DFT results

| crystal | space group | case | method | result | experiment |
|---|---|---|---|---|---|
| hexagonal AlB$_{2}$N$_{3}$ | P6$_{3}$mc, no. 186 | - | r2SCAN meta-GGA | E$_{onset}$ (α = 10 μm⁻¹) 6.150 eV; reflectance (589 nm) 13.38 %; index of refraction at 589 nm 2.154; extinction coefficient at 589 nm 0.000; index of refraction at 193 nm 2.763; extinction coefficient at 193 nm 0.275 | - |
| orthorhombic CGe$_{5}$Si$_{4}$ | Imm2, no. 44 | - | DFT-LDA | average DOS within approximately ±0.2 eV of the Fermi level 0.096 states/eV per atom | - |
| orthorhombic Bi$_{5}$Sb$_{3}$Sc$_{10}$Te$_{2}$ | Amm2, no. 38 | - | MACE-MPA-0 (machine-learned potential) | ΔE$_{f}$ -0.85 eV per atom | - |
| monoclinic B$_{3}$Ti$_{2}$Zr$_{2}$ | C2/m, no. 12 | - | DFT (PBEsol) | ΔE$_{f}$ -0.33 eV per atom | - |
| monoclinic Lu$_{4}$S$_{4}$Te$_{3}$ | C2/m, no. 12 | - | HSE06 hybrid DFT | density 6.921 g/cm^3; average distance from each atom to its closest neighbor 2.708 Å; cell length a 6.621 Å; lattice parameter b 13.65 Å; c-axis lattice parameter 6.614 Å; lattice angle β of the conventional cell 103.6 degrees | - |
| rhombohedral Cd$_{7}$S$_{5}$SeTe | R3m, no. 160 | - | HSE06 hybrid DFT | computed band gap 0.72 eV | - |
| orthorhombic MgSe$_{2}$Sn | Pmc2$_{1}$, no. 26 | - | PET-OMAD-S (machine-learned potential) | ΔE$_{f}$ -0.72 eV per atom | - |
| orthorhombic GaO$_{6}$Y$_{3}$ | Cmc2$_{1}$, no. 36 | at a pressure of 2.5 GPa | r2SCAN meta-GGA | volume 13.1 Å³ per atom | - |
| hexagonal O$_{11}$SrTa$_{4}$ | P6$_{3}$22, no. 182 | uniaxial strain ε = +2% along [1-100] | DFT (PBEsol) | volume 13.1 Å³ per atom | unstrained O11SrTa4 (P6322): volume 13.05 Å³/atom (295 K, diffraction) |
| rhombohedral AgAu$_{2}$Ba$_{4}$Bi | R3m, no. 160 | ordering with R3m symmetry, 75% of pairs unlike | PET-OMat-S (machine-learned potential) | volume 35.8 Å³ per atom | - |
| tetragonal CO$_{2}$ (carbon dioxide) | P4$_{2}$/mnm, no. 136 | at a pressure of 2 GPa | DSH | computed band gap 11.63 eV | - |
| Mg4Te2I3Br | Cm | - | EV93 | average ε$_{∞}$ 5.045; directionally averaged long-wavelength refractive index 2.246 | - |